crystal & space group & system & experiment & theory & remark & result \\
\hline
BiSF & P63mc & (11-20) surface, 4.0 Å film & - & r2SCAN+rVV10 & - & surface energy 0.45 J/m2 \\
Pt2AuCu & R-3m & - & - & EAM (force field) & without LO-TO splitting & highest zone-center phonon 230 cm-1 \\
Pd2CaGeSi & I4mm & gallium substitutional on silicon, 1 in 5 & - & DFT (r2SCAN) & - & substitution energy 0.12 eV \\
LaMnOTe2 & C2/m & Sb substituting for Te (3-fold site), 1 in 12 & - & r2SCAN+rVV10 & not the ground state & density of states within about 0.4 eV of the Fermi level 0.214 states/eV per atom; net spin moment of the cell 23.64 μB; largest spin moment on one atom 4.117 μB \\
LiInSe2 (lithium indium selenide) & I41/amd & - & LiInSe2 (Pna21): band gap 2.83 eV (300 K, UV-vis-NIR transmission) & WC & - & theoretical band gap 0.32 eV \\
InZnCu14 & P4/mmm & neutral copper monovacancy (site 4 of 5), 32-atom cell & - & DFT (r2SCAN) & - & mean outward shift of the defect site's first shell of neighbours -0.028 Å; largest shift of a host atom 0.039 Å \\
Ti2Ru3RhAl2 & Pmm2 & neutral Rh vacancy, 32-atom cell, from the pure elements & - & hybrid DFT (HSE06) & doubtful: it includes the strain energy of another functional's geometry & formation energy 3.47 eV \\
Ti4NiZn & P4/mmm & (110) surface, 8.4 Å film & - & hybrid DFT (HSE06) & - & density of states within about 0.2 eV of the Fermi level 0.479 states/eV per atom; largest spin moment on one atom 1.277 μB \\
BaZn2Bi2 & P-3m1 & In substituting for Zn, 1 in 12 & - & hybrid DFT (HSE06) & - & density of states within about 0.4 eV of the Fermi level 0.138 states/eV per atom \\
NaCl-type plutonium monotelluride(110) slab & - & 4.3 Å film & - & PBEsol+SOC & - & surface energy 0.85 J/m2 \\
NbTi3C2N2 & Pm & - & - & DFT (PBEsol) & - & density of states within about 0.4 eV of the Fermi level 0.349 states/eV per atom \\
SiO2 & C2/m & - & SiO2 (amorphous, vitreous): formation enthalpy -903.49 kJ/mol, or -3.1213 eV/atom (298 K) & SCAN+rVV10 & doubtful: it includes the strain energy of another functional's geometry & formation energy -3.07 eV/atom \\